DFT results

According to DFT-PBEsol, HfTiCN (space group P4/mmm, no. 123) has a bulk modulus of 272 GPa.
According to PET-OMAD-S (machine-learned potential), IrHg2 (space group P4/mmm, no. 123) has a bulk modulus of 127 GPa.
According to optB88-vdW, B2NP (space group P-4m2) has a bulk modulus of 215 GPa.
According to PET-OMAD-S (machine-learned potential), LaYS2 (space group P4/mmm, no. 123) has a bulk modulus of 96 GPa.
At the DFT-PBEsol level, TiNbMoAl (space group F-43m, no. 216) (on the lattice of TiNbMoRu) shows a bulk modulus of 213 GPa.
As measured, MoB2 (P6/mmm) has a bulk modulus of 317 GPa (powder, synchrotron XRD in a diamond anvil cell to 32.1 GPa). At the DFT-PBEsol level, AlB2-type MoB2 (at 15 GPa) shows a bulk modulus of 380 GPa.
At the PET-OMat-S (machine-learned potential) level, GaAlBAs3 (space group P3m1, no. 156) shows a bulk modulus of 75 GPa.
According to DFT (r2SCAN), TiMoN (space group P3m1, no. 156) has a bulk modulus of 247 GPa.
Experimentally, HfC (Fm-3m) has a bulk modulus of 242 GPa (room-temperature experiment of Brown et al. 1966). According to DFT-PBEsol, rock-salt HfC has a bulk modulus of 255 GPa.
As measured, TiC (rock-salt, Fm-3m) at ambient pressure has a bulk modulus of 242 GPa. At the PET-OMAD-S (machine-learned potential) level, rock-salt TiC (at 6 GPa) shows a bulk modulus of 290 GPa.
At the DFT-PBEsol level, Na2Te (space group Fm-3m) shows a bulk modulus of 20 GPa.
At the DFT-PBEsol level, ScInN2 (space group R3m, no. 160) (-1.6% biaxial strain in the (0001) plane) shows a bulk modulus of 154 GPa.